Simulation summary

Cd4SSe2Te (space group Amm2) by PET-OMAD-S (machine-learned potential) → shear modulus (VRH average) 14.19 GPa, VRH Young's modulus 38.86 GPa, polycrystalline Poisson's ratio ν (Hill average) 0.369, polycrystalline longitudinal sound velocity 3.508 km/s, transverse sound velocity vt of the polycrystalline aggregate 1.599 km/s, Debye characteristic temperature from elastic data 175.3 K
CuAgZnSnS4 (space group I-4, tetragonal) by DFT (PBEsol) (remark: doubtful: the gap is so narrow that the bands may be crossed or inverted) → calculated energy gap 0.13 eV [measured: CuAgZnSnS4 (I-4): band gap 1.57 eV (film, reflectance)]
CsInTe (space group P3m1) by MS2 → calculated energy gap 1.14 eV
TaV2N3 (space group R32, rhombohedral) by DFT (PBEsol) → bulk modulus B 355 GPa
ordered Si0.5Ge0.3Sn0.2 (space group R3m, rhombohedral), external pressure of 1 GPa by HSE06 hybrid DFT → atomic volume 23.3 Å³ per atom
Cs4Na4PoTe3 (space group I4mm, tetragonal) by SCAN+rVV10 → orientationally averaged effective hole mass (harmonic average) 0.925 m_0
PdNiTe4 (space group P2/m, monoclinic) by N12-SX → average DOS within approximately ±0.2 eV of the Fermi level 0.363 states/eV per atom
ytterbium oxychloride (space group R-3m, rhombohedral), external pressure of 2 GPa by r2SCAN+D3(BJ) (remark: without LO-TO splitting) → ω_max(Γ) 473 cm-1
YIn2AlN4 (space group Cmmm, orthorhombic) by TASK (remark: doubtful) → orientationally averaged effective hole mass (harmonic average) 0.450 m_0
sodium bromide (space group P4_2/mnm, tetragonal) by HSE06 hybrid DFT → calculated energy gap 5.39 eV [measured: NaBr (NaCl structure, Fm-3m): band gap 7.5 eV (approximate value)]
CaLaIrRuSn2 (space group Pmm2, orthorhombic) by optB88-vdW → atomic volume 24.3 Å³ per atom
Sr2CuZnO4 (space group P4/mmm, tetragonal), +2% biaxial strain parallel to (001), zero out-of-plane strain by HSE06 hybrid DFT → calculated energy gap 0.00 eV
Ti3Au (space group I4/mmm, tetragonal), in the Ti3Cu lattice by DFT-LDA → average DOS within approximately ±0.2 eV of the Fermi level 1.341 states/eV per atom
germanium tetrafluoride (space group I-43m, cubic) by vdW-DF3-opt1 → calculated energy gap 5.07 eV
MgAu2Al (space group P6_3/mmc, hexagonal) by r2SCAN+SOC → heat of formation -0.56 eV per atom
cubic magnesium stannide by DFT (PBEsol) → lattice parameter a 6.741 Å, mass per unit volume 3.627 g/cm3, mean distance to the closest neighbouring atom 2.919 Å, average nearest-neighbor distance around Sn (CN = 8) 2.919 Å [measured: a = 6.765 Å (antifluorite, 298 K), density 3.53 g/cm³ (298 K)]
Co2NiGe2 (space group R3m, rhombohedral), uniaxial [11-20] strain of -0.8% by SevenNet-l3i5 (machine-learned potential) → E(ε) − E(0) 0.162 meV per atom, applied uniaxial stress (σ > 0 for tension) -0.540 GPa
ordered Zr0.5Ti0.5S2 (space group P2/m, monoclinic) by rVV10 → calculated energy gap 0.23 eV
L12 MnPt3, under biaxial strain of +0.8% in the (110) plane by WC → average DOS within approximately ±0.2 eV of the Fermi level 0.821 states/eV per atom, Fermi velocity averaged over the Fermi surface 4.057 10⁵ m/s, spin polarization P close to the Fermi level 24.13 %, maximum local spin moment 3.796 Bohr magnetons [measured: unstrained MnPt3 (Cu3Au type, Pm-3m): ordered moment 3.64 μB (for Mn)]
Mg2Cd2ZnTe5 (space group R3m) by mBJ → orientationally averaged effective hole mass (harmonic average) 0.416 m_0
La4Sc (space group R-3m), at 2 GPa by r2SCAN meta-GGA → atomic volume 32.0 Å³ per atom
ordered Al0.5Ga0.5N (space group Cm, monoclinic) by r2SCAN meta-GGA → mass per unit volume 4.747 g/cm3, mean distance to the closest neighbouring atom 1.902 Å, lattice parameter a 11.55 Å, cell length b 3.146 Å, c 5.445 Å, conventional-cell β 118.1 degrees
AsSeCl (space group P3m1, trigonal) by GLLB-SC → conduction-band effective mass 0.31 m_0
Sc3Rh2Zn (space group P4/mmm, tetragonal) by vdW-DF-cx → calculated energy gap 0.00 eV
Cu2SiS3 (space group Cmc21), +2% uniaxial strain along [100] by r2SCAN meta-GGA → atomic volume 17.6 Å³ per atom
YNaO2 (space group R-3m, rhombohedral), in the YCuO2 lattice by HSE06 hybrid DFT → calculated energy gap 3.17 eV
Hf2TiZrN4 (space group P2/m) by MACE-MPA-0 (machine-learned potential) → shear modulus (VRH average) 135.9 GPa, VRH Young's modulus 348.0 GPa, polycrystalline Poisson's ratio ν (Hill average) 0.281, polycrystalline longitudinal sound velocity 6.652 km/s, transverse sound velocity vt of the polycrystalline aggregate 3.673 km/s, Debye characteristic temperature from elastic data 541.7 K
NaCuHgSiS4 (space group I-4, tetragonal) by PET-MAD-S 1.6 (machine-learned potential) → atomic volume 21.5 Å³ per atom
CdRhPdZn (space group F-43m, cubic) by PET-OMAD-S (machine-learned potential) → heat of formation -0.35 eV per atom
ordered In0.5Al0.5Sb (space group R3m, rhombohedral), uniaxial [11-20] strain of +0.8% by HSE06 hybrid DFT → wavenumber of the lowest-lying optical phonon at the Brillouin zone centre (negative if imaginary) 32.74 cm-1
MgCuSe2 (space group Cm, monoclinic) by HSE06 hybrid DFT → heat of formation -0.66 eV per atom
GaAl2N3 (space group P-3m1, trigonal) by B1WC → calculated minimum direct band gap 5.433 eV [measured: GaAl2N3 (alloy, P63mc): band gap 4.87 eV (film, optical transmittance and reflectance)]